Calculated properties

- TaPtS4, 2D slab: DFT-PBE density of states N(E) averaged over approximately EF ± 0.2 eV 0.552 states/eV per atom
- wurtzite AlN in P63mc, +1.2% biaxial strain in the (0001) plane: PET-MAD-S 1.6 (machine-learned potential) strain energy per atom 4.013 meV per atom, avg. in-plane stress (+ = tension) 5.033 GPa
- NbWS4, 2D slab: DFT-r2SCAN lowest Γ-point phonon frequency excluding acoustic modes (imaginary reported as negative) 134.8 1/cm
- AlRuN2 in R-3m: DFT-PBE density of states N(E) averaged over approximately EF ± 0.2 eV 0.619 states/eV per atom, average vF 2.817 10⁵ m/s
- In6WO12 in R-3, ε_[11-20] = -1%, uniaxial: DFT-PBEsol computed Eg^dir 2.161 eV
- ordered Ga0.5Al0.5Sb in P3m1: DFT-PBE a 4.389 Å, c-axis lattice parameter 7.222 Å, mass density 4.690 g/cm^3, average nearest-neighbor distance 2.691 Å
- PbSiCSn in Pmm2, on the lattice of GeSiCSn: DFT-PBEsol average nearest-neighbor distance 2.092 Å, avg. NN distance at the Pb site (4 neighbors) 2.653 Å
- rock-salt PbS, pressurized to 4 GPa: DFT-PBE bulk elastic modulus 70 GPa [measured: PbS (Fm-3m) at ambient pressure: bulk modulus = 52.8 GPa]
- RuFeS4 in P2/m: DFT-PBEsol atomic volume 14.0 Å³ per atom
- Ru2Co4NiPt in P2/m, under biaxial strain of -3% in the (010) plane: DFT-PBE longest Pt bond length in the first coordination shell 2.670 Å, perpendicular strain ε⊥ along the (010) normal 2.400 %
- Ta2O5 in Cm, shear strain of +4.5% between the [010] and [001] directions: DFT-PBEsol strain energy per atom 5.068 meV per atom, shear stress τ 2.785 GPa
- LuTlSSe in R3m: MACE-MPA-0 (machine-learned potential) atomic volume 27.0 Å³ per atom
- ordered SnS1.5Se0.5 in Imm2: DFT-r2SCAN me* 0.39 m0
- PtSb2 in P-3m1: WC (remark: doubtful: it includes the strain energy of another functional's geometry) enthalpy of formation -0.34 eV per atom [measured: PtSb2 (Pa-3): formation enthalpy = -159.6 kJ/mol (powder, high-temperature direct synthesis calorimetry)]
- rock-salt BaS in Fm-3m: DFT-PBE atomic volume 33.5 Å³ per atom [measured: volume = 32.58 Å³/atom (diffraction)]
- SnPtS2Te2 in P2/m, +1.5% biaxial strain in the (001) plane: DFT-PBEsol lattice parameter b 3.962 Å, c-axis lattice parameter 6.572 Å, mass density 7.130 g/cm^3, average nearest-neighbor distance 2.535 Å, min. S–1NN distance 2.390 Å, longest S bond length in the first coordination shell 2.665 Å
- ordered ZnS0.25Se0.5Te0.25 in I-4: GLLB-SC computed Eg^dir 2.080 eV
- Sr2TiRuO6 in P4/mmm, under biaxial strain of +1.6% in the (001) plane: DFT-PBEsol atomic volume 12.1 Å³ per atom
- ordered Ta0.5Nb0.5P in C2: PET-MAD-S 1.6+D3(BJ) (machine-learned potential) enthalpy of formation -1.11 eV per atom
- ordered CdS0.5Se0.5, 2D slab: DFT-HSE06 (remark: doubtful) ionization energy 5.36 eV
- BaSrTi2O6 in P4/mmm, -1.2% biaxial strain in the (100) plane: DFT-PBEsol lowest Γ-point phonon frequency excluding acoustic modes (imaginary reported as negative) -165.3 1/cm, relative permittivity εr (electronic contribution, averaged over directions) 6.536, long-wavelength refractive index n∞ averaged over polarisation directions 2.557 [measured: Ba0.5Sr0.5TiO3 (alloy, Pm-3m): electronic permittivity = 5.37 (298 K, square of refractive index, film deposited at 0% OMR, refractive index squared), refractive index = 2.45 (film, at 470 nm, 298 K)]
- CaMnFeP2 in I-4m2: AM05 density of states N(E) averaged over approximately EF ± 0.2 eV 0.858 states/eV per atom, near-EF spin polarization -20.06 %, max. atomic spin moment ms 0.267 μB
- AlCdInO4 in R3m: DFT (LDA) enthalpy of formation -2.23 eV per atom
- cubic ScPb2TaO6 in Fm-3m: DFT-PBEsol enthalpy of formation -2.44 eV per atom
- Sc2HfSiO7 in Cm: SevenNet-l3i5 (machine-learned potential) lowest Γ-point phonon frequency excluding acoustic modes (imaginary reported as negative) 96.41 1/cm
- MnCoTi2O6 in R3: DFT-PBEsol density of states N(E) averaged over approximately EF ± 0.2 eV 0.389 states/eV per atom, near-EF spin polarization 96.93 %, max. atomic spin moment ms 3.701 μB
- ordered Hf0.25Zr0.25Ti0.5S2 in Cmm2, under biaxial strain of -1% in the (001) plane: DFT-PBE (remark: doubtful: the gap is so narrow that the bands may be crossed or inverted) computed Eg^dir 0.130 eV
- In3Ga2AlP6 in P3m1: GFN1-xTB (tight binding) lowest Γ-point phonon frequency excluding acoustic modes (imaginary reported as negative) 32.64 1/cm
- ordered Cd0.25Hg0.5Zn0.25Te in Pmm2: DFT-PBE (remark: without LO-TO splitting) maximum zone-center phonon frequency (no LO-TO splitting) 160 1/cm
- AlGaN2 in R-3m: PET-OMAD-S+D3(BJ) (machine-learned potential) atomic volume 8.7 Å³ per atom
- ordered Sc0.4Al0.2Ga0.4N in R3m: DFT-r2SCAN computed Eg^dir 2.604 eV
- In2GaPAs2 in P3m1, ε_[0001] = +1%, uniaxial: DFT-PBEsol strain energy per atom 0.815 meV per atom, σ (uniaxial, tension positive) 1.063 GPa